Calculated properties

| Compound | Symmetry | Case | Functional | Remark | Result | measured |
|---|---|---|---|---|---|---|
| trigonal Cd1 Mg1 Te3 Zn1(11-20) surface | P3m1 | film 9.1 angstroms in thickness | HSE06@PBE | - | ionization energy 5.9 eV | - |
| cubic V<sub>4</sub>GaS<sub>8</sub>(001) surface | - | film 9.7 angstroms in thickness | PBE | - | computed band-gap energy 0.0 eV | bulk V4GaS8 (F-43m): band gap = 0.2 eV (single crystal, 300 K, extrapolation of the optical conductivity edge) |
| monoclinic O2 Si1(100) surface | P2<sub>1</sub> | film 13.1 angstroms in thickness | PBEsol | - | electron affinity 5.0 eV | O2 Si1 (amorphous): electron affinity = 0.9 eV (300 K, approximate) |
| tetragonal Fe1 Li1 P1 | P4/nmm | S<sub>P</sub> defect, 1 in every 8 substituted | PBEsol | - | density of states N(E) averaged over approximately E<sub>F</sub> ± 0.4 eV 0.466 states/eV per atom | - |
| orthorhombic ordered Hf<sub>0.5</sub>Zr<sub>0.5</sub>N | Pmmn | - | PBEsol | - | mean atomic volume 12 Å3/atom | - |
| orthorhombic Cd1 S1 Se1 Zn1 | I2<sub>1</sub>2<sub>1</sub>2<sub>1</sub> | - | PBE | - | enthalpy of formation -0.7 eV atom⁻¹ | - |
| tetragonal Al5 Co2 Cu2 Ni1 | P4mm | Si<sub>Al</sub> defect (site 1 of 5), doped with 20% silicon | PBEsol | - | a 2.862 Å; cell length c 14.47 Å; doped-site bond distance d<sub>avg</sub>, averaged over the 14 nearest neighbours 2.610 Å; per-atom volume change ΔV/V<sub>0</sub> -1.265 % | - |
| monoclinic ordered W<sub>0.625</sub>Mo<sub>0.375</sub> | C2/m | - | MACE-MPA-0 (machine-learned potential) | - | enthalpy of formation 0.0 eV atom⁻¹ | - |
| carobbiite (KF) | - | (001)-oriented surface, film 10.8 angstroms in thickness | PBEsol | - | ionization energy 6.1 eV | KF (Fm-3m): ionisation energy = 10.44 eV (photoelectric threshold) |
| CdPb3S2Se2 | I4/mmm | - | r2SCAN | - | calculated density 7.472 g/cc; mean distance to the closest neighbouring atom 2.895 Å; a 5.977 Å; cell length c 11.89 Å; average distance from Pb to its 6 nearest neighbors 3.011 Å; average distance from Cd to its 6 nearest neighbors 2.912 Å | - |
| trigonal ordered ZnS<sub>0.5</sub>Se<sub>0.5</sub>(11-20) surface | P3m1 | film 5.9 angstroms in thickness | PBE | - | ionization energy 6.1 eV | - |
| rhombohedral ordered BiTe<sub>0.5</sub>Se<sub>0.5</sub> | R-3m | - | PET-OMat-S (machine-learned potential) | - | Voigt–Reuss–Hill shear modulus 15.10 GPa; VRH-averaged elastic modulus E 40.93 GPa; second-order elastic constant C<sub>11</sub> 86.33 GPa; second-order elastic constant C<sub>12</sub> 53.27 GPa; second-order elastic constant C<sub>13</sub> 36.47 GPa; second-order elastic constant C<sub>33</sub> 43.73 GPa | - |
| rhombohedral Ga1 In1 O3(0001) surface | R-3 | film 14.1 angstroms in thickness | PBEsol | - | surface formation energy 1.2 J/m² | - |
| monoclinic Bi4 Br3 Cl1 S4 | Pm | - | HSE06 | - | computed band-gap energy 2.6 eV | - |
| LiPdGa2 | Fm-3m | - | AM05 | - | density of states N(E) averaged over approximately E<sub>F</sub> ± 0.4 eV 0.250 states/eV per atom | - |
| CSi5 | P-6m2 | P substituting for Si (site 5 of 5), 1 in 30 | r2SCAN | - | ΔE<sub>sub</sub> -0.3 eV | - |
| chalcopyrite CuGaSe<sub>2</sub> | - | - | LDA | - | computed lowest direct band-gap energy E<sub>dir</sub> 0.217 eV | band gap = 1.68 eV (bulk) |
| trigonal ordered In<sub>0.5</sub>Ga<sub>0.5</sub>Se | P3m1 | isolated sheet, 4-layer | HSE06 | doubtful | ionization energy 5.9 eV | - |
| tetragonal Co1 Fe1 Ni1 Pt1 | P4/mmm | Ni<sub>Pt</sub><sup>×</sup> defect, 32-atom cell, μ<sub>i</sub> = μ<sub>i</sub>(pure element) | optB86b-vdW | doubtful: it includes the strain energy of another functional's geometry | energy of formation 0.3 eV | - |
| monoclinic Ag1 Co2 Na1 O4(010) surface | C2/m | film 4.3 angstroms in thickness | PBEsol | - | surface formation energy 1.4 J/m² | - |
| C49 TiSi<sub>2</sub> | Cmcm | - | SevenNet-l3i5 (machine-learned potential) | - | mean atomic volume 14 Å3/atom | TiSi2 (Fddd): volume = 14.14 Å³/atom (diffraction) |
| In4Se3S | P3m1 | neutral Se-on-In antisite (site 3 of 4), 32-atom cell | PBE+D3 | doubtful: the moment doesn't fit the electron count, so bands are partly filled on this k-mesh | M<sub>tot</sub> per cell 0.773 μ_B; highest spin magnetic moment among all atomic sites 0.307 μ_B | - |
| hexagonal Mo1 P1 | P6<sub>3</sub>/mmc | - | LDA | doubtful: it includes the strain energy of another functional's geometry | enthalpy of formation -0.7 eV atom⁻¹ | - |
| orthorhombic ordered Ta<sub>0.25</sub>Nb<sub>0.75</sub>N(100) surface | Imm2 | film 7.4 angstroms in thickness | PBEsol | - | surface formation energy 2.9 J/m² | - |
| hexagonal C1 Ge1 Si2 | P6<sub>3</sub>mc | N<sub>C</sub> defect, 1 in every 8 substituted | revTPSS | doubtful: it includes the strain energy of another functional's geometry | ΔE<sub>sub</sub> 0.2 eV | - |
| rhombohedral Bi1 S3 Sb1 | R3m | - | PBE+D3(BJ) | - | mean atomic volume 25 Å3/atom | - |
| ZrTa2C3 | P-3m1 | Mn substituting for Zr, 1 in 4 | PBEsol | - | a 3.160 Å; cell length c 7.789 Å; doped-site bond distance d<sub>avg</sub>, averaged over the 6 nearest neighbours 2.220 Å; per-atom volume change ΔV/V<sub>0</sub> -2.258 % | - |
| monoclinic Co1 Ge1 Ir1 Si1 | P2<sub>1</sub> | - | PET-OMat-S (machine-learned potential) | without LO-TO splitting | highest phonon wavenumber at q = 0 (without LO–TO splitting) 399 cm⁻¹ | - |
| SnSi2Ge3 | P3m1 | - | PET-OMat-S (machine-learned potential) | - | mean atomic volume 24 Å3/atom | - |
| monoclinic ordered Sn<sub>0.5</sub>Si<sub>0.5</sub>O<sub>2</sub>(010) surface | Pc | film 16.0 angstroms in thickness | HSE06@PBE | - | computed band-gap energy 4.5 eV | - |
| BaMn2P2 | I4/mmm | (101) surface, 10.8 Å film | PBEsol | - | density of states N(E) averaged over approximately E<sub>F</sub> ± 0.2 eV 0.693 states/eV per atom; spin polarisation in the vicinity of the Fermi level -38.06 %; highest spin magnetic moment among all atomic sites 2.561 μ_B | - |
| tetragonal Si6 Ta1 V1 W1(110) surface | I4mm | film 4.5 angstroms in thickness | BLYP | - | density of states N(E) averaged over approximately E<sub>F</sub> ± 0.2 eV 0.650 states/eV per atom | - |